r2SCAN gives Mg2Pd3Sb (space group No. 164) (-2.4% biaxial strain in the (0001) plane) a strain along the (0001) plane normal of 2.053 %.

HSE06 gives ordered PbGe0.75Sn0.25 (space group No. 156) an enthalpy of formation of 0.29 eV per atom.

PBEsol+DMFT gives Hf4CoP (space group I422) a highest long-lived on-site d-electron moment in the paramagnetic (PM) phase of 0.180 μB, a maximum short-time (τ = 0) d-shell moment of 1.446 μB and a mass enhancement m*/m of 1.081.

r2SCAN gives K2Al2Se3S (space group No. 1) an average high-frequency dielectric constant of 3.217 and a n_avg (long-wavelength limit, mean over directions) of 1.794.

rVV10 gives PtNiSe4 (space group No. 12) a theoretical electronic band gap of 0.00 eV.

PBEsol gives YPtP2 (space group No. 119) an enthalpy of formation of -1.15 eV per atom.

In the lab, CaAg2 (Imma) shows a formation enthalpy of -72 kJ/mol (by solution calorimetry). MACE-MPA-0 (machine-learned potential) gives CaAg2 (space group No. 74) an enthalpy of formation of -0.31 eV per atom.

r2SCAN gives SrCaPd2Ga2 (space group No. 164) a cell volume per atom of 22.6 Å3/atom.